Computed values

r²SCAN gives CoB (space group I41/amd) an a of 2.930 angstrom, a unit-cell edge length c of 14.24 angstrom, a calculated density of 7.578 g/cc, an average nearest-neighbor distance of 1.920 angstrom and a minimum interatomic distance of 1.802 angstrom. Measurements on CoB (orthorhombic, Pnma) find a density of 7.25 g/cm³. GGA-PBEsol predicts that Fe2IrCo2NiGa2 (space group P-4m2, tetragonal) has an a of 3.827 angstrom and a unit-cell edge length c of 6.483 angstrom. GGA-PBEsol predicts that Li on the Co site in Na2CoSe2 (space group Ibam, orthorhombic) (1 out of 6) (remark: not the ground state) has an a of 6.393 angstrom, a lattice constant b of 11.88 angstrom, a unit-cell edge length c of 5.814 angstrom, an average bond length at the dopant site (4 nearest neighbors) of 2.475 angstrom and a relative variation of the volume per atom of 1.478 %. r²SCAN gives Mo substituting for Nb in Nb4FeP (space group P4/mcc) (1 in 16) an a of 6.071 angstrom, a unit-cell edge length c of 5.081 angstrom, an average bond length at the dopant site (15 nearest neighbors) of 2.976 angstrom and a relative variation of the volume per atom of -0.719 %. r²SCAN predicts that HfPdSi (space group P21/m, monoclinic) has an a of 6.572 angstrom, a lattice constant b of 3.900 angstrom, a unit-cell edge length c of 11.27 angstrom, a calculated density of 10.80 g/cc, an average nearest-neighbor distance of 2.562 angstrom and a conventional-cell β of 90.02 °. r²SCAN predicts that Ta on the La site in fergusonite LaNbO4 (1 out of 4) has an a of 7.357 angstrom, a lattice constant b of 11.16 angstrom, a unit-cell edge length c of 5.214 angstrom, an average bond length at the dopant site (8 nearest neighbors) of 2.134 angstrom and a relative variation of the volume per atom of -9.261 %. GGA-PBEsol predicts that FeCo (space group Pmma, orthorhombic) has an a of 3.902 angstrom, a lattice constant b of 2.426 angstrom, a unit-cell edge length c of 4.246 angstrom, a calculated density of 9.486 g/cc, an average nearest-neighbor distance of 2.400 angstrom and a Fe–neighbour distance averaged over the 12 closest atoms of 2.422 angstrom. In experiments on FeCo (phase not stated), the density is 8031 kg/m³. r²SCAN gives Al on the Be site in Fr2BeSe2 (space group Ibam, orthorhombic) (1 out of 6) an a of 8.001 angstrom, a lattice constant b of 14.68 angstrom, a unit-cell edge length c of 6.339 angstrom, an average bond length at the dopant site (4 nearest neighbors) of 2.405 angstrom and a relative variation of the volume per atom of 6.481 %. r²SCAN gives Tl on the In site in Cu2InAlSe4 (space group I-42m, tetragonal) (1 out of 4) an a of 5.715 angstrom, a unit-cell edge length c of 11.34 angstrom, an average bond length at the dopant site (4 nearest neighbors) of 2.698 angstrom and a relative variation of the volume per atom of 0.679 %. GGA-PBEsol predicts that inverse Heusler Mn2CoGe (remark: doubtful) has an a of 5.648 angstrom, a calculated density of 8.899 g/cc, an average nearest-neighbor distance of 2.446 angstrom and a Mn–neighbour distance averaged over the 8 closest atoms of 2.446 angstrom. In experiments on it, a = 5.8 Å (polycrystal, powder XRD). r²SCAN predicts that Pt on the Ni site (site 1 of 3) in Mg3Ni5O8 (space group R-3m, rhombohedral) (1 out of 10) (remark: not the ground state) has an a of 5.975 angstrom, a unit-cell edge length c of 14.57 angstrom, an average bond length at the dopant site (6 nearest neighbors) of 2.233 angstrom and a relative variation of the volume per atom of 2.864 %. r²SCAN predicts that W substituting for Ca in CaYPd4In2 (space group P-6m2) (1 in 4) has an a of 4.563 angstrom, a unit-cell edge length c of 8.801 angstrom, an average bond length at the dopant site (8 nearest neighbors) of 2.833 angstrom and a relative variation of the volume per atom of -2.982 %. r²SCAN gives Li on the Cu site (4-fold site) in Ba2MgCu3Sb4 (space group C222, orthorhombic) (1 out of 9) an a of 6.699 angstrom, a lattice constant b of 6.733 angstrom, a unit-cell edge length c of 11.19 angstrom, an average bond length at the dopant site (4 nearest neighbors) of 2.906 angstrom and a relative variation of the volume per atom of 1.049 %. r²SCAN gives BaCuZn2 (space group R-3m, rhombohedral) an a of 4.297 angstrom, a unit-cell edge length c of 17.58 angstrom, a calculated density of 5.877 g/cc, an average nearest-neighbor distance of 2.718 angstrom and a minimum interatomic distance of 2.513 angstrom. r²SCAN predicts that Ti5Zn2Ga5 (space group C2/m) has an a of 13.65 angstrom, a lattice constant b of 4.082 angstrom and a unit-cell edge length c of 8.509 angstrom. r2SCAN+D3(BJ) predicts that Ga on the vanadium site (next to 6 Se) in Hf3V2Se9Te (space group P3m1, trigonal) (1 out of 6) has an a of 3.696 angstrom, a unit-cell edge length c of 30.88 angstrom, an average bond length at the dopant site (6 nearest neighbors) of 2.838 angstrom and a relative variation of the volume per atom of 1.859 %. GGA-PBEsol predicts that Pd on the Fe site in Co2FeSi (space group Fm-3m, cubic) (1 out of 8) has an a of 5.567 angstrom, an average bond length at the dopant site (8 nearest neighbors) of 2.526 angstrom and a relative variation of the volume per atom of 1.050 %. GGA-PBEsol predicts that Al substituting for Ga in Hf2FeIr2CoGa2 (space group P-4m2) (12.5% Al) has an a of 4.336 angstrom, a unit-cell edge length c of 6.136 angstrom, an average bond length at the dopant site (8 nearest neighbors) of 2.642 angstrom and a relative variation of the volume per atom of 0.006 %. r²SCAN predicts that BaBi2O6 (space group P-31m, trigonal) has an a of 5.606 angstrom and a unit-cell edge length c of 5.779 angstrom. Experimentally, it has a = 5.576, c = 5.789 Å (powder XRD). r²SCAN predicts that AuAg7 (space group Fm-3m, cubic) has an a of 8.211 angstrom. r²SCAN gives Ca4Pd2N (space group I4/mmm) an a of 4.711 angstrom and a unit-cell edge length c of 14.71 angstrom. r²SCAN predicts that In on the Mg site in MgC2 (space group P42/mnm, tetragonal) (1 out of 16) has an a of 3.930 angstrom, a unit-cell edge length c of 4.930 angstrom, an average bond length at the dopant site (2 nearest neighbors) of 2.146 angstrom and a relative variation of the volume per atom of -0.388 %. r²SCAN gives Cu on the Zn site (site 2 of 2) in CdHg4Zn3Te8 (space group Cmm2, orthorhombic) (1 out of 6) an a of 9.011 angstrom, a lattice constant b of 9.040 angstrom, a unit-cell edge length c of 12.74 angstrom, an average bond length at the dopant site (4 nearest neighbors) of 2.601 angstrom and a relative variation of the volume per atom of -1.018 %. HSE predicts that Pb6SSe3Te2 (space group P4mm, tetragonal) has an a of 4.433 angstrom and a unit-cell edge length c of 18.99 angstrom.